Simulation summary

| formula | space group | case | experiment | method | remark | result |
|---|---|---|---|---|---|---|
| CaCoSb2 | P4/nmm | at 6 GPa | - | DFT-LDA | - | DOS near E$_{F}$ (about ±0.2 eV) 0.587 states/eV per atom; spin polarization near the Fermi level 9.11 %; maximum local spin moment 0.459 μ_B; element-resolved orbital moment for the most magnetic element 0.033 μ_B |
| CrRh$_{2}$Te$_{4}$ | C2/m, No. 12 | - | - | DFT (PBEsol) | - | mean atomic volume 22 Å³/atom |
| hexagonal SrNiO$_{3}$ | - | under biaxial strain of +2.4% in the (11-20) plane | - | DFT (r2SCAN) | - | calculated E$_{gap}$ 1.6 eV |
| Heusler Ni$_{2}$FeAl | - | - | - | DFT (PBEsol) | - | DOS near E$_{F}$ (about ±0.2 eV) 1.002 states/eV per atom; average v$_{F}$ 2.825 10⁵ m/s; spin polarization near the Fermi level -56.10 %; maximum local spin moment 2.683 μ_B |
| C$_{24}$H$_{15}$BiF$_{6}$O$_{8}$S$_{8}$ | P-1, No. 2 | - | - | DFT-LDA | - | formation energy from the elements -0.5 eV atom⁻¹ |
| CsIrF$_{6}$ | R-3m, No. 166 | - | - | vdW-DF-C09 | - | spin polarization near the Fermi level -100 %; maximum local spin moment 1.166 μ_B |
| trigonal K$_{2}$GeF$_{6}$ | - | under biaxial strain of +2.4% in the (0001) plane | unstrained K2GeF6 (P-3m1): refractive index 1.381 (single crystal, at 589 nm, along c) | DFT (PBEsol) | - | softest optical mode frequency at q = 0 (negative if unstable) 53.26 cm⁻¹; mean high-frequency relative permittivity 2.072; n$_{∞}$ (orientational average) 1.440; n$_{e}$ − n$_{o}$ -0.015 |
| TiWO5 | Cm | - | - | DFT (r2SCAN) | - | formation energy from the elements -2.7 eV atom⁻¹ |
| fcc Ir | Fm-3m | - | volume 14.15 Å³/atom (diffraction) | DFT (r2SCAN) | - | mean atomic volume 14 Å³/atom |
| Ti$_{8}$AgAuIn$_{6}$ | I4/mmm, No. 139 | - | - | DFT (r2SCAN) | - | DOS near E$_{F}$ (about ±0.4 eV) 0.886 states/eV per atom |
| BaGdO$_{6}$I | P312, No. 149 | - | - | PBEsol+SOC | - | total magnetic moment per atom 0.8 Bohr magnetons per atom |
| Ac$_{2}$HfN$_{2}$S$_{2}$ | I4/mmm, No. 139 | uniaxial strain ε = +1.5% along [001] | - | DD-r2SCANH | - | calculated lowest direct bandgap 2.152 eV |
| WRuCu | I4mm, No. 107 | constrained to the NbRuCu lattice | - | DFT (r2SCAN) | - | average nearest-neighbor distance 2.666 Å; mean distance between the tungsten site and the 10 closest atoms 2.692 Å |
| C$_{3}$H$_{12}$AlN | R3m, No. 160 | (11-20) biaxial strain, ε$_{∥}$ = +3.6%, ε$_{⊥}$ = 0 | - | rVV10 | - | calculated lowest direct bandgap 5.319 eV |
| pyrite-type SiN$_{2}$ | - | - | - | hybrid DFT (HSE06) | - | calculated E$_{gap}$ 6.9 eV |
| CoRu$_{2}$Ni$_{2}$ | I4mm, No. 107 | - | - | DFT (PBEsol) | - | formation energy from the elements 0.1 eV atom⁻¹ |
| ordered GeSe$_{0.25}$Te$_{0.75}$ | Pmc2$_{1}$, No. 26 | - | - | GW (G₀W₀@r2SCAN) | - | calculated E$_{gap}$ 0.5 eV |
| ordered Ba$_{0.5}$Ca$_{0.5}$AgAs | P-3m1, No. 164 | +1.5% uniaxial deformation along [11-20], cell otherwise fixed | - | DFT (r2SCAN) | - | calculated lowest direct bandgap 0.164 eV |
| Ni2Sb2Sm | I4/mmm, No. 139 | - | - | BEEF-vdW | not the ground state | formation energy from the elements -0.5 eV atom⁻¹ |
| In$_{3}$Se | Imm2, No. 44 | - | - | DFT-LDA | doubtful: it relaxed to a cell whose proportions differ from the given one's by over 8% | DOS near E$_{F}$ (about ±0.2 eV) 0.332 states/eV per atom; average v$_{F}$ 8.941 10⁵ m/s |
| Fe$_{2}$Co$_{7}$Ni$_{3}$ | Cm, No. 8 | - | - | DFT (PBEsol) | - | formation energy from the elements 0.0 eV atom⁻¹ |
| NiPd3InSb | P3m1 | - | - | DFT (r2SCAN) | - | DOS near E$_{F}$ (about ±0.2 eV) 0.534 states/eV per atom |
| Cs2Hg2Br2I3Cl | Pm | - | - | hybrid DFT (HSE06) | doubtful: it relaxed to a cell whose proportions differ from the given one's by over 8% | electron band mass 0.54 mₑ |
| Sc$_{5}$HfN$_{6}$ | C2/m, No. 12 | uniaxial strain ε = -1% along [100] | - | DFT (r2SCAN) | - | DOS near E$_{F}$ (about ±0.4 eV) 0.121 states/eV per atom; E(ε) − E(0) 1.614 meV/atom; axial stress under uniaxial loading (tensile positive) -4.273 GPa |
| MgTaPtAu | P4mm | - | - | r2SCAN+rVV10 | doubtful: it includes the strain energy of another functional's geometry | formation energy from the elements -0.5 eV atom⁻¹ |
| ordered ZrPtSn$_{0.25}$Ge$_{0.25}$Si$_{0.5}$ | Pm, No. 6 | - | - | evGW@r2SCAN | - | calculated E$_{gap}$ 1.6 eV |
| In4PAs3 | Amm2 | - | - | DFT (r2SCAN) | - | formation energy from the elements -0.4 eV atom⁻¹ |
| In$_{2}$Al$_{3}$N$_{4}$Sb | Imm2, No. 44 | - | - | PET-OMat-S (machine-learned potential) | - | G$_{VRH}$ 53.28 GPa; Young's modulus (Voigt–Reuss–Hill average) 137.6 GPa; Voigt-Reuss-Hill Poisson ratio ν$_{VRH}$ 0.291; polycrystalline P-wave velocity 5.863 km s⁻¹; transverse elastic wave velocity in the polycrystal 3.182 km s⁻¹; Θ$_{D}$ (elastic) 424.8 K |
| SnSi5 | Fmm2 | - | - | DFT (r2SCAN) | doubtful: the gap is so narrow that the bands may be inverted | electron band mass 0.19 mₑ |
| Sc2TiZnN | P4/mmm | -4.5% uniaxial strain along [001] | - | DFT (r2SCAN) | - | average transverse strain 1.081 % |
| Li2HgGeS2Se2 | Fmm2 | - | - | PET-MAD-S 1.6 (machine-learned potential) | - | G$_{VRH}$ 18.39 GPa; Young's modulus (Voigt–Reuss–Hill average) 47.64 GPa; Voigt-Reuss-Hill Poisson ratio ν$_{VRH}$ 0.295; polycrystalline P-wave velocity 3.711 km s⁻¹; transverse elastic wave velocity in the polycrystal 2.000 km s⁻¹; Θ$_{D}$ (elastic) 233.8 K |
| V4Pd5Pt3 | C2 | +3% biaxial strain in the (001) plane | - | DFT (r2SCAN) | - | maximum first-shell bond length around vanadium 2.950 Å; (001) out-of-plane strain -3.333 % |